Calculated properties

compound  symmetry  method  result  experimental value
Na5AuO2(CO3)  Pmm2  r²SCAN shifted to the HSE06 gap  refractive index for 589 nm light polarised parallel to the a-axis 1.62; refractive index at 589 nm for light polarized along b 1.83; refractive index n in the crystallographic c direction at λ = 589 nm 1.69  -
Fr2Cu2HfSe4  C222  r²SCAN+rVV10 shifted to the HSE06 gap  refractive index for 589 nm light polarised parallel to the a-axis 2.51; refractive index at 589 nm for light polarized along b 2.37; refractive index n in the crystallographic c direction at λ = 589 nm 2.51  -
K2Ac2US6  C2/m  r²SCAN+rVV10 shifted to the HSE06 gap  n(589 nm, E ⊥ ab) 1.94; refractive index for 589 nm light polarised parallel to the a-axis 2.11; refractive index at 589 nm for light polarized along b 2.11  -
Zn2InGaO5  Cm  r²SCAN shifted to the HSE06 gap  refractive index (589 nm, nearly ⊥ ab plane) 1.98; refractive index at 589 nm for light polarized along b 1.99; refractive index at 589 nm in a direction 3° from the a axis 2.00  -
CoCO3 (cobaltous carbonate)  Pnma  r²SCAN+U shifted to the HSE06 gap  refractive index for 589 nm light polarised parallel to the a-axis 1.72; refractive index at 589 nm for light polarized along b 1.88; refractive index n in the crystallographic c direction at λ = 589 nm 1.85  CoCO3 (R-3c): refractive index = 1.855 (at 589 nm, in the basal plane, 298 K), refractive index = 1.6 (at 589 nm, along c)
Cd2(BO3)(OH)·H2O  P1  r²SCAN shifted to the HSE06 gap  refractive index at 589 nm at 36° to the c axis 1.68; refractive index at 589 nm in a direction 55° from the a axis 1.75; refractive index at 589 nm for light polarized at 21° to b 1.75  -
Cs4Ga2Se5  P-1  r²SCAN+rVV10 shifted to the HSE06 gap  refractive index at 589 nm for light polarized at 39° to b 2.13; refractive index at 589 nm in a direction 26° from the a axis 2.16; refractive index at 589 nm at 36° to the c axis 2.25  -
Na4Mg3H10  I4/mmm  r²SCAN shifted to the HSE06 gap  n_⊥c (λ = 589 nm) 1.80; refractive index n in the crystallographic c direction at λ = 589 nm 1.79  -
Li2CdRuF8  Cmmm  r²SCAN shifted to the HSE06 gap  refractive index for 589 nm light polarised parallel to the a-axis 1.55; refractive index at 589 nm for light polarized along b 1.65; refractive index n in the crystallographic c direction at λ = 589 nm 1.60  -
Ba2NAt  R-3m  r²SCAN+rVV10 shifted to the HSE06 gap  n_⊥c (λ = 589 nm) 2.59; refractive index n in the crystallographic c direction at λ = 589 nm 2.61  -
Ba4ZrRu3O12  R-3m  r²SCAN shifted to the HSE06 gap  n_⊥c (λ = 589 nm) 2.01; refractive index n in the crystallographic c direction at λ = 589 nm 2.18  -
CsCdHSe2  Cmme  r²SCAN+rVV10 shifted to the HSE06 gap  refractive index for 589 nm light polarised parallel to the a-axis 2.32; refractive index at 589 nm for light polarized along b 2.42; refractive index n in the crystallographic c direction at λ = 589 nm 2.52  -
C14H13NO6  P-1  r²SCAN+rVV10 shifted to the HSE06 gap  refractive index at 589 nm in a direction 31° from the a axis 1.65; refractive index at 589 nm for light polarized at 22° to b 1.99; refractive index at 589 nm at 42° to the c axis 2.02  -
CaMgGe2O6  C2/c  r²SCAN shifted to the HSE06 gap  refractive index at 589 nm at 22° to the c axis 1.75; refractive index at 589 nm for light polarized along b 1.77; refractive index at 589 nm in a direction 37° from the a axis 1.80  -
C12H16N2O5  P-1  r²SCAN+rVV10 shifted to the HSE06 gap  refractive index at 589 nm for light polarized at 53° to b 1.49; refractive index at 589 nm in a direction 35° from the a axis 1.76; refractive index at 589 nm for light polarized at 42° to b 1.79  -
NaTlAl2Cl8  R-3  r²SCAN+rVV10 shifted to the HSE06 gap  n_⊥c (λ = 589 nm) 1.75; refractive index n in the crystallographic c direction at λ = 589 nm 1.74  -